Calculated properties

| compound | space group | system | experiment | method | remark | result |
|---|---|---|---|---|---|---|
| Zn7Se2Te5 | R3m | - | - | N12 | - | conduction-band effective mass 0.10 m0 |
| Ti3NbW2Al2 | I4mm | - | - | PET-OMAD-S (machine-learned potential) | - | compression modulus 149 GPa |
| Rb2CdF2Cl2 | I4/mmm | at 3 GPa | - | vdW-DF3-opt2 | - | theoretical Eg 3.83 eV |
| β-As2Te3 | R-3m | (0001) in-plane biaxial strain of +0.8% | unstrained As2Te3 (R-3m): highest zone-centre phonon = 198.3 cm⁻¹ (powder, 295 K, Raman scattering) | LDA | without LO-TO splitting | highest-frequency Γ mode without LO–TO splitting 193 cm⁻¹ |